When Cs<sub>2</sub>AgBiCl<sub>6</sub> double perovskite (Fm-3m, no. 225) is calculated with vdW-DF-cx, the ΔE<sub>f</sub> is -1.50 eV atom⁻¹.
When CuNb<sub>3</sub>O<sub>8</sub> (P2<sub>1</sub>/c, no. 14) is calculated with SCAN, the ΔE<sub>f</sub> is -2.59 eV atom⁻¹.
When MnPd (Pm-3m, no. 221) is calculated with r²SCANh, the ΔE<sub>f</sub> is -0.64 eV atom⁻¹.
We ran r²SCAN+D4 on delta-TiH<sub>2</sub> (Fm-3m, no. 225) and found that its ΔE<sub>f</sub> is -0.59 eV atom⁻¹. Experiment gives it a formation enthalpy of -130.3 kJ/mol, or -0.4502 eV/atom (reaction calorimetry with H2 gas at 323 K).
We ran r²SCAN+rVV10 on Sc<sub>5</sub>Ge<sub>3</sub> (P6<sub>3</sub>/mcm, no. 193) and found that its ΔE<sub>f</sub> is -0.94 eV atom⁻¹.
When CsCl-type TmAu (Pm-3m) is calculated with MACE-MPA-0 (a learned potential that was trained on PBE), at its own relaxed structure and not DFT's, the ΔE<sub>f</sub> is -0.90 eV atom⁻¹.
We ran MACE-MPA-0 (a learned potential that was trained on PBE), at its own relaxed structure and not DFT's on L12 LaPd<sub>3</sub> and found that its ΔE<sub>f</sub> is -0.81 eV atom⁻¹.
We ran optB86b-vdW on 3C-GaP and found that its ΔE<sub>f</sub> is -0.41 eV atom⁻¹. Experimentally, GaP (F-43m) has a formation enthalpy of -24 kcal/mol (298 K).
When CaB<sub>3</sub>O<sub>3</sub>(OH)<sub>5</sub>·4H<sub>2</sub>O (P2<sub>1</sub>/c, no. 14) is calculated with SCAN (remark: it relaxed far from the starting structure), the ΔE<sub>f</sub> is -1.66 eV atom⁻¹.
We ran PBE on Cs<sub>3</sub>Bi<sub>2</sub>I<sub>6</sub>Cl<sub>3</sub> (P-3m1, no. 164) and found that its ΔE<sub>f</sub> is -1.16 eV atom⁻¹.
When α-MnS (Fm-3m, no. 225) is calculated with r²SCAN+rVV10, the ΔE<sub>f</sub> is -1.09 eV atom⁻¹. In the lab, MnS (Fm-3m) shows a formation enthalpy of -207.1 kJ/mol (298 K, HF solution calorimetry).
When Rb<sub>4</sub>Ge(P<sub>2</sub>Se<sub>6</sub>)<sub>2</sub> (Pca2<sub>1</sub>, no. 29) is calculated with MS2, the ΔE<sub>f</sub> is -0.59 eV atom⁻¹.
When hexagonal CuSe is calculated with rev-vdW-DF2, the ΔE<sub>f</sub> is -0.11 eV atom⁻¹. When it is measured, the formation enthalpy is -39.6 kJ/mol (at 298 K, by calorimetry).
We ran PBE+D3 on Mg<sub>10</sub>Si<sub>3</sub>O<sub>14</sub>(OH)<sub>4</sub> (Pnn2, no. 34) and found that its ΔE<sub>f</sub> is -2.56 eV atom⁻¹. Experiment gives Mg10Si3O14(OH)4 (superhydrous B, Pnnm) a formation enthalpy of -9328 kJ/mol (298 K, drop-solution calorimetry).
When Hg<sub>3</sub>AsS<sub>4</sub>Cl (P6<sub>3</sub>mc, no. 186) is calculated with r²SCANh, the ΔE<sub>f</sub> is -0.34 eV atom⁻¹.
When C15 ZrZn<sub>2</sub> is calculated with vdW-DF2, the ΔE<sub>f</sub> is -0.20 eV atom⁻¹. Experimentally, it has a formation enthalpy of -148 kJ/mol (298 K).
When Ni<sub>2</sub>SiO<sub>4</sub> spinel is calculated with LDA, the ΔE<sub>f</sub> is -1.74 eV atom⁻¹. Measurements on it find a formation enthalpy of -328 kcal/mol, or -2.03 eV/atom (spinel, 298 K).
When TaCl<sub>4</sub> (C2/m, no. 12) is calculated with SCAN, the ΔE<sub>f</sub> is -1.53 eV atom⁻¹. Experiment gives it a formation enthalpy of -705 kJ/mol (monoclinic, 298 K).
When Cd4P2I3 (Pbca) is calculated with LDA, the ΔE<sub>f</sub> is -0.31 eV atom⁻¹.
When cubic CaZrO3 (Pm-3m) is calculated with vdW-DF3-opt2, the ΔE<sub>f</sub> is -3.34 eV atom⁻¹. Experiment gives CaZrO3 (Pnma) a formation enthalpy of -1766.9 kJ/mol (298 K).
We ran PBE0 on SrMgF4 (P21) and found that its ΔE<sub>f</sub> is -3.88 eV atom⁻¹.
When Ba2YTaO6 (Fm-3m) is calculated with HSE06+D3, the ΔE<sub>f</sub> is -3.40 eV atom⁻¹.
When CaC2-type LaC<sub>2</sub> is calculated with rVV10, the ΔE<sub>f</sub> is -0.25 eV atom⁻¹. When it is measured, the formation enthalpy is -17 kcal/mol (298 K).
We ran r²SCAN0 on SbO2 (Pna21) and found that its ΔE<sub>f</sub> is -1.48 eV atom⁻¹. When it is measured, the formation enthalpy is -907.5 kJ/mol for Sb2O4 (cervantite, 298.15 K).